Calculated properties

Na$_{2}$W$_{2}$O$_{7}$ (sodium ditungstate) in Cmce, no. 64 / HSE06+D3 (remark: D3 may have made this false) / computed direct band gap 5.57 eV
AgBiP$_{2}$S$_{6}$ in P-1, no. 2, on the r2SCAN+rVV10 structure / DD-RSH-CAM with spin-orbit coupling / computed direct band gap 2.11 eV [experiment: band gap 1.7 eV (powder, 295 K, diffuse reflectance)]
double perovskite barium zinc tungstate / vdW-DF-cx / computed direct band gap 3.15 eV
stannite Cu2ZnGeSe4 in I-42m / B3LYP / computed direct band gap 0.91 eV [experiment: Cu2ZnGeSe4 (I-4): band gap 1.38 eV (powder, diffuse reflectance)]
RbTiO(PO$_{4}$) (rubidium titanyl phosphate) in Pna2$_{1}$, no. 33 / PBE / computed direct band gap 3.10 eV [experiment: optical gap 3.22 eV (along c, polarized transmission)]
cubic potassium cobalt fluoride / vdW-DF2 / computed direct band gap 0.94 eV
B$_{6}$O (boron suboxide) in R-3m, no. 166 / rVV10 / computed direct band gap 1.99 eV
AgPd(IO3)3 in P-1, on the r2SCAN structure / PBEsol-1/2 / computed direct band gap 1.82 eV
alpha-ferric oxide / vdW-DF-cx / computed direct band gap 0.47 eV [experiment: smallest direct gap 2.58 eV (corundum, photoelectrochemical spectral response)]
CsNO$_{3}$ (cesium nitrate) in P3$_{1}$, no. 144 / HSE06 / computed direct band gap 5.57 eV
tetragonal CsAuCl$_{3}$ perovskite in I4/mmm, no. 139 / AM05 / computed direct band gap 0.95 eV
inverse spinel magnesium ferrite in Imma, no. 74 / HSE06+D3 (remark: D3 may have made this false) / computed direct band gap 3.13 eV
Ba$_{3}$Dy$_{2}$P$_{4}$S$_{16}$ in Pbcn, no. 60 / BLYP (remark: 4f levels left out) / computed direct band gap 2.37 eV
Sm2Mn3Sb4S12 in C2/m / r²SCANh (remark: 4f levels left out) / computed direct band gap 2.07 eV [experiment: optical gap 1.5 eV]
α-K$_{2}$Hg$_{3}$Sn$_{2}$S$_{8}$ / B3LYP / computed direct band gap 3.02 eV
SrTa2O6 in Pnma, on the r2SCAN structure / TASK / computed direct band gap 4.40 eV [experiment: band gap 4.4 eV (orthorhombic)]
K$_{2}$WO$_{4}$ (potassium tungstate) in C2/m, no. 12 / r²SCANh / computed direct band gap 6.27 eV
chalcopyrite copper gallium sulfide, on the r2SCAN structure / r²SCAN0 / computed direct band gap 3.10 eV [experiment: band gap 2.43 eV (chalcopyrite, 300 K)]
ZnCr2Se4 in Fd-3m / r²SCANh / computed direct band gap 1.42 eV [experiment: optical gap 1.28 eV (spinel, optical measurement)]
skutterudite iridium triantimonide / vdW-DF-cx / computed direct band gap 0.11 eV
bismuth cadmium sulfide (Bi$_{2}$CdS$_{4}$) in C2/m, no. 12 / PBE0 / computed direct band gap 2.99 eV
Ba$_{3}$MgTa$_{2}$O$_{9}$ (barium magnesium tantalate) in P-3m1, no. 164 / BLYP / computed direct band gap 3.53 eV
layered lithium cobalt oxide, on the r2SCAN+U structure / r²SCANh / computed direct band gap 3.46 eV
Cs$_{2}$ZnGe$_{3}$Se$_{8}$ in P2$_{1}$2$_{1}$2$_{1}$, no. 19, on the r2SCAN+rVV10 structure / GLLB-SC / computed direct band gap 2.63 eV [experiment: band gap 2.31 eV (orthorhombic)]